First-principles data

Compound; Symmetry; Case; Theory; Mean atomic volume [A^3/atom]; expt.
SiCl4 (silicon tetrachloride); I-43m; external pressure of 1 GPa; rVV10; 29; -
C9H9NO2; P-1; under biaxial strain of -1.2% in the (001) plane; r2SCAN+D3(BJ); 9; unstrained C9H9NO2 (P-1): volume 9.20 Å³/atom (150 K, diffraction)
Ba3SSe2; P-3m1; -; DFT-HSE06; 35; -
Pb2ZrSnO6; Pm; +0.75% biaxial strain in the (001) plane; DFT-PBEsol; 14; -
Ta2WSnS8; Cm; -; r2SCAN+D3(BJ); 20; -
Ag2Cs3I; P4/mmm; -; DFT-PBEsol; 43; -
Pb2SnSiSb4; I-4; -; DFT-HSE06; 28; -
CsHgRbTe; P4_222; -; DFT-PBEsol; 40; -